Computed values

Within GGA-PBEsol, manganese sulfide in P6₃/mmc (at 2 gigapascals) is found to have a mean atomic volume of 12.3 Å3/atom. In experiments on MnS (F-43m) at ambient pressure, the volume is 21.95 Å³/atom (diffraction). Within SevenNet-0 (machine-learned potential), InGaPAs in R3m (remark: without LO-TO splitting) is found to have a highest phonon wavenumber at q = 0 (without LO–TO splitting) of 305 1/cm. cubic perovskite BaMoO3 in Pm-3m was studied in GGA-PBEsol, where its K_0 equals 197 GPa. MoW₂Si₆ in C222 was studied in GGA-PBE, where its enthalpy of formation equals -0.34 eV/atom. Within GGA-PBEsol, Hg₃CoO₄ in Cm is found to have an average DOS within approximately ±0.4 eV of the Fermi level of 0.373 states/eV per atom and a maximum local spin moment of 1.604 μB. AlInPSb in P3m1 (at the lattice parameters of InGaPSb) was studied in HSE06, where its computed band gap E_g equals 0.00 eV. Zr₂Sr₂Se₃Te₃ in Amm2 was studied in r²SCAN+rVV10, where its average DOS within approximately ±0.2 eV of the Fermi level equals 0.206 states/eV per atom. Within HSE06, In₂Sc₂YN₅ in Imm2 ((001) in-plane biaxial strain of -2%) is found to have a computed band gap E_g of 1.92 eV. tungsten disulfide in P6₃/mmc (uniaxially strained by +0.75% along [11̄00]) was studied in GGA-PBE, where its computed lowest direct bandgap equals 1.845 eV. As measured, unstrained WS2 (P63/mmc) has a smallest direct gap of 1.98 eV (300 K, A exciton transition energy, exciton binding not added). yttrium chromite in Pm3̄m was studied in r²SCAN (remark: not the ground state), where its maximum local spin moment equals 2.677 μB. In experiments on YCrO3 (orthorhombic perovskite, Pnma), the ordered moment is 2.45 μB (for Cr, 12 K, neutron powder diffraction). Within MEAM (force field), rock-salt titanium nitride ((001) in-plane biaxial strain of -1.5%) is found to have a mean atomic volume of 9.3 Å3/atom. Experiment gives unstrained TiN (Fm-3m) a volume of 9.49 Å³/atom (diffraction). aluminum tantalate in Cmc2₁ was studied in HSE03, where its computed band gap E_g equals 4.57 eV. rock-salt strontium oxide was studied in TPSS, where its computed band gap E_g equals 3.45 eV. Experiment gives SrO (Fm-3m) a band gap of 5.9 eV (rock-salt). Within GGA-PBE, BaSb₂ in P2₁/m (uniaxially strained by +3% along [010]) is found to have a mean atomic volume of 36.8 Å3/atom. MnFeF4 in Cmmm was studied in LDA+U, where its maximum local spin moment equals 4.529 μB. Within PBE+U, ScFe2VO6 in Cmc21 is found to have an enthalpy of formation of -2.40 eV/atom. Ag₃Na₃K₂Se₄ in Cm ((001) in-plane biaxial strain of -1%) was studied in PET-OMat-S+D3(BJ) (machine-learned potential), where its mean atomic volume equals 26.3 Å3/atom. Zn₂CdCaO₄ in Amm2 ((010) biaxial strain, ε_∥ = +3%, ε_⊥ = 0) was studied in r²SCAN, where its computed lowest direct bandgap equals 1.095 eV. Within HSE06@PBE, Zn₂CaP₂ in P3̄m1 is found to have a computed lowest direct bandgap of 1.921 eV. L12-ordered Fe₃Pd was studied in r²SCAN+rVV10, where its mean atomic volume equals 12.9 Å3/atom. Experiment gives it a volume of 13.91 Å³/atom (diffraction). GdNa₃Br₆ in R3 (uniaxial strain ∥ [0001]: +1.5%, transverse dimensions constant) was studied in HSEsol, where its net magnetization equals 0.70 μ_B/atom. cubic ZrO2 in Fm-3m was studied in GGA-PBEsol (remark: doubtful), where its mean NN distance equals 2.191 angstrom, its lattice constant a equals 5.061 angstrom and its average nearest-neighbor distance at the 8-coordinate Zr site equals 2.191 angstrom. In the lab, ZrO2 (Fm-3m) shows a = 5.08 Å (fluorite). Within GGA-PBE, a two-dimensional (2D) nanosheet of W₃Se₅S (biaxial strain ε_∥ = +2%) (remark: doubtful) is found to have a conduction band minimum below the vacuum level of 3.82 eV. Within GGA-PBEsol, AgCuAu in I4mm (on the lattice of AgCuIn) is found to have an average DOS within approximately ±0.2 eV of the Fermi level of 0.302 states/eV per atom and an average band velocity magnitude at E_F of 10.61 10⁵ m/s. paraelectric lithium niobate ((112̄0) in-plane biaxial strain of -3%) was studied in HSE06@PBE, where its computed band gap E_g equals 4.44 eV. As measured, unstrained LiNbO3 (trigonal, R3c) has a band gap of 4.0 eV. SnPdCuAg in Pm ((100) in-plane biaxial strain of -1.2%) was studied in r²SCAN, where its mean atomic volume equals 16.2 Å3/atom. Within GGA-PBE, CuCd₂O₃ in Immm is found to have a mean atomic volume of 12.7 Å3/atom. NbSnSr₂O₆ in P4/mmm was studied in rSCAN, where its average DOS within approximately ±0.2 eV of the Fermi level equals 0.350 states/eV per atom. Within GGA-PBEsol, ordered Hf₀.₂₅Zr₀.₇₅O₂ in Cmmm is found to have a computed lowest direct bandgap of 3.636 eV. TiSnO₂Se in Pmm2 was studied in LDA, where its wavenumber of the lowest-lying optical phonon at the Brillouin zone centre (negative if imaginary) equals -119.5 1/cm. Within GGA-PBEsol, ruthenium disulfide in Pnnm is found to have a mean atomic volume of 15.0 Å3/atom. Experiment gives RuS2 (Pa-3) a volume of 14.72 Å³/atom (diffraction). Within PBE+U, a two-dimensional (2D) nanosheet of MnCdCl₄ (uniaxial ΔL/L_0 = -1% along the in-plane direction orthogonal to a shortest lattice vector) is found to have an electron effective mass of 0.47 m₀.